rhombohedral CsRaF3 (No. 161)
functional: r2SCAN
atomic volume: 26.5 Å³ per atom

trigonal ErScWO6 (No. 149)
functional: r2SCAN
atomic volume: 11.9 Å³ per atom

monoclinic PbCr2S4 (No. 10)
functional: r²SCAN+rVV10
atomic volume: 20.9 Å³ per atom

cubic NbTcTe (No. 216)
functional: r2SCAN
atomic volume: 19.9 Å³ per atom

cubic Na2NiF6 (No. 225)
functional: r²SCAN+U
atomic volume: 11.7 Å³ per atom

cubic PtSiS (No. 198)
functional: HSE06
atomic volume: 16.1 Å³ per atom

rhombohedral TiCrC2 (No. 166)
functional: r2SCAN
atomic volume: 9.4 Å³ per atom

Ti2ZnB2 (Cmmm)
functional: r2SCAN
atomic volume: 11.1 Å³ per atom

Pd5CdAs (P4/mmm)
functional: r²SCAN+rVV10
atomic volume: 16.1 Å³ per atom

triclinic BaHgGe2Se6 (No. 1)
functional: PBE
atomic volume: 29.7 Å³ per atom

Li2CaCu2As2 (R-3m)
functional: r2SCAN
atomic volume: 16.8 Å³ per atom

tetragonal Ho2MgZrAs4 (No. 123)
functional: r2SCAN
atomic volume: 22.4 Å³ per atom

hexagonal Ti4ZnInC2 (No. 187)
functional: r2SCAN
atomic volume: 14.5 Å³ per atom

orthorhombic Tc4Rh3B2C2 (No. 69)
functional: r2SCAN
atomic volume: 11.3 Å³ per atom

rhombohedral Ca3ZnMnO6 (No. 167)
functional: r2SCAN
atomic volume: 11.5 Å³ per atom

tetragonal ThRhSi3 (No. 107)
functional: r2SCAN
atomic volume: 17.6 Å³ per atom

tetragonal BeB2C2 (No. 140)
functional: PBE
atomic volume: 9.1 Å³ per atom

orthorhombic CaInGa (No. 62)
functional: r2SCAN
atomic volume: 24.1 Å³ per atom

LiYRhSb (F-43m)
functional: r2SCAN
atomic volume: 18.1 Å³ per atom

ThRhIn5 (P4/mmm)
functional: r²SCAN+rVV10
atomic volume: 23.5 Å³ per atom

monoclinic CsTa(PO4)2 (No. 11)
functional: r2SCAN
atomic volume: 17.2 Å³ per atom

hexagonal LaZrN2 (No. 194)
functional: r²SCAN+rVV10
atomic volume: 14.4 Å³ per atom

monoclinic Ag(NH3)Br (No. 11)
functional: r²SCAN+D4
atomic volume: 13.6 Å³ per atom
experiment: volume = 13.75 Å³/atom (100 K, diffraction)

triclinic (HF)4(ClF) (No. 1)
functional: r²SCAN+D4
atomic volume: 11.7 Å³ per atom

CaTb4Si3O13 (P63)
functional: r2SCAN
atomic volume: 12.3 Å³ per atom

Ruddlesden–Popper antiperovskite Li7O2Br3
functional: r²SCAN+rVV10
atomic volume: 13.7 Å³ per atom
experiment: volume = 14.66 Å³/atom (diffraction)

Li5AuN2 (C2/m)
functional: r2SCAN
atomic volume: 11.2 Å³ per atom

monoclinic Li2PoO3 (No. 15)
functional: r2SCAN
atomic volume: 11.6 Å³ per atom

trigonal BaSrNH (No. 156)
functional: r²SCAN+rVV10
atomic volume: 20.9 Å³ per atom

Na2BaO (P4/nmm)
functional: r²SCAN+rVV10
atomic volume: 32.5 Å³ per atom

orthorhombic Na2GeAs2 (No. 72)
functional: r²SCAN+rVV10
atomic volume: 24.7 Å³ per atom

orthorhombic YSi (No. 62)
functional: r2SCAN
atomic volume: 24.7 Å³ per atom